Calculated properties

PBEsol run on LaRu₃Si₂ [P6/mmm, hexagonal], -1.2% biaxial strain in the (0001) plane finished: D(E) averaged from about 0.2 eV below to about 0.2 eV above E_F = 0.882 states/eV per atom, ΔE vs. the undeformed cell = 3.833 meV per atom, ⟨σ_∥⟩ (tension positive) = -3.103 GPa
PW91 run on ZrTiN2 [P4/mmm], -2.4% biaxial strain in the (001) plane finished: D(E) averaged from about 0.2 eV below to about 0.2 eV above E_F = 0.408 states/eV per atom, ⟨v_F⟩ = 7.219 10⁵ m/s
PBE run on Ga₃N₂As [I4̄m2, tetragonal] finished: D(E) averaged from about 0.2 eV below to about 0.2 eV above E_F = 0.098 states/eV per atom
PBE run on CoRh [P6̄m2, hexagonal] (remark: doubtful) finished: D(E) averaged from about 0.2 eV below to about 0.2 eV above E_F = 1.033 states/eV per atom, ħω_p (directional average) = 6.252 eV, intraband plasma energy for polarisation parallel to the c axis = 5.426 eV, ρλ along the c-axis = 6.359 10⁻¹⁶ Ω m²
r²SCAN run on MgZnP₂C₂ [Pmm2, orthorhombic] (remark: doubtful) finished: D(E) averaged from about 0.2 eV below to about 0.2 eV above E_F = 0.205 states/eV per atom
vdW-DF-C09 run on Ir₂Ni [P3̄m1, trigonal], on the lattice of Co2Ni finished: D(E) averaged from about 0.2 eV below to about 0.2 eV above E_F = 0.979 states/eV per atom, ⟨v_F⟩ = 4.951 10⁵ m/s
PBEsol run on ScInGeO [R3̄m, rhombohedral] finished: D(E) averaged from about 0.2 eV below to about 0.2 eV above E_F = 0.335 states/eV per atom
r²SCAN run on LaPt₃B [Pm3̄m, cubic], at 4 GPa finished: D(E) averaged from about 0.2 eV below to about 0.2 eV above E_F = 0.680 states/eV per atom, C11 = 242.5 GPa, C12 = 158.8 GPa, C44 = -51.14 GPa
rSCAN run on L12 TaIr3 [Pm-3m] finished: D(E) averaged from about 0.2 eV below to about 0.2 eV above E_F = 0.322 states/eV per atom, ⟨v_F⟩ = 6.546 10⁵ m/s
r²SCAN run on epsilon-nickel nitride finished: D(E) averaged from about 0.2 eV below to about 0.2 eV above E_F = 0.529 states/eV per atom
LDA run on ZnPbS₂ [P4mm, tetragonal], at 2 GPa (remark: doubtful) finished: D(E) averaged from about 0.2 eV below to about 0.2 eV above E_F = 0.164 states/eV per atom
LAK run on Nd₂NiO₄ [I4/mmm, tetragonal] (remark: doubtful: the run may have ended in a false, metastable or unconverged electronic or spin state) finished: D(E) averaged from about 0.2 eV below to about 0.2 eV above E_F = 1.202 states/eV per atom, spin polarization near the Fermi level = 98.52 %, max. atomic spin moment m_s = 2.644 Bohr magnetons [lab value: Nd2NiO4 (P42/ncm): ordered moment = 3.2 μB (for Nd, at 1.5 K, by neutron diffraction, on a polycrystal)]